Computed values

When alpha-CsSnI3 (space group Pm-3m) (+1.6% uniaxial strain along [001]) is calculated with GGA-PBE, the theoretical energy gap is 0.5 eV.

We ran GGA-PBEsol on YScTa2Ga4As4 (space group C222) (+1% uniaxial strain along [100]) and found that its volume per atom is 17 Å^3/atom.

When δ-WN (space group P-6m2) is calculated with GGA-PBE, the volume per atom is 10 Å^3/atom. Experiment gives WN (P-6m2) a volume of 10.23 Å³/atom (diffraction).

When ordered In0.6Ga0.2Al0.2N (space group R3m) is calculated with BLYP (remark: doubtful: it includes the strain energy of another functional's geometry), the ΔEf is -0.3 eV/atom.